Simulation summary

Q: What does HSE06+D3 give for α-As$_{2}$Te$_{3}$ (C2/m, monoclinic) (ε$_{biax}$ = +2% in the (001) plane, all other strains zero) (remark: without LO-TO splitting)?
A: The ω$_{max}$(Γ) is 213 cm-1.
Measurements on unstrained As2Te3 (alpha, monoclinic, C2/m) find a highest zone-centre phonon of 200 cm⁻¹ (powder, 300 K, Raman spectroscopy).

Task: estimate the HSE06 hybrid DFT result for L10 CoPt (P4/mmm) (remark: doubtful: the cell isn't fully relaxed; without LO-TO splitting).
Answer: ω$_{max}$(Γ) 216 cm-1